First-principles data

DFT (PBEsol) predicts that ordered Ba0.5Sr0.5HBr2 [P1, #1] (P1 atomic arrangement with 50% mixed pairs) has an E_form of -1.74 eV atom⁻¹.
hybrid DFT (HSE06) gives the lanthanum scandium oxide LaScO3 [P3m1, #156] a calculated electronic band gap of 5.18 eV. When LaScO3 (Pnma) is measured, the band gap is 6.0 eV (onset of optical conductivity).
DFT (PBEsol) predicts that intermetallic MoAu5 [Cmmm, #65] (remark: not the ground state) has an E_form of 0.25 eV atom⁻¹.
DFT (PBEsol) predicts that ordered Cd0.4Zn0.6S0.6Se0.4 [R3m, #160] has an electron effective mass m* of 0.11 m₀.
PET-OMat-S+D3(BJ) (machine-learned potential) gives ordered BeS0.2Te0.8 [Imm2, #44] a bulk modulus B0 of 66 GPa.
hybrid DFT (HSE06) gives ordered Hf0.2Zr0.8N [I4/mmm, #139] (remark: doubtful: it includes the strain energy of another functional's geometry) an E_form of -1.89 eV atom⁻¹.
PBEsol+SOC gives intermetallic CoNiAl2 [P4/mmm, #123] an average DOS within approximately ±0.2 eV of the Fermi level of 0.548 states/eV per atom.
PET-OMat-S (machine-learned potential) gives Sc2GaAlN4 [P4mm] an E_form of -1.25 eV atom⁻¹.
DFT (PBEsol) predicts that ordered Sr2Mg0.5Zn0.5Sb2 [Cm, #8] (-0.75% (001) biaxial strain) has an electron effective mass m* of 0.28 m₀.
DFT (PBEsol) predicts that intermetallic LaAu [Pnma, #62] has a volume per atom of 26.4 Å^3/atom.
DFT (r2SCAN) predicts that CaCuTe2 [P4/mmm] has an E_form of -0.69 eV atom⁻¹.
PET-OMat-S (machine-learned potential) gives α-MoB (+2% [001] uniaxial strain) a volume per atom of 10.5 Å^3/atom. In the lab, unstrained MoB (I41/amd) shows a volume of 10.23 Å³/atom (diffraction).
DFT (r2SCAN) gives the titanium niobium nitride Ti3Nb4N7 [R-3m, #166] a calculated electronic band gap of 0.00 eV.
optB88-vdW gives the tantalum selenide TaSe5 [Cmcm, #63] (+0.5% (100) biaxial strain) an average DOS within approximately ±0.4 eV of the Fermi level of 0.355 states/eV per atom.
DFT (r2SCAN) predicts that Sc3Sb2Bi [P63/mmc, #194] has an average DOS within approximately ±0.4 eV of the Fermi level of 0.212 states/eV per atom.
rev-vdW-DF2 predicts that HgB2C8N8 [P-3m1, #164] (P = 1.5 GPa) (remark: doubtful) has a direction-averaged hole mass mh (harmonic mean) of 3.935 m₀.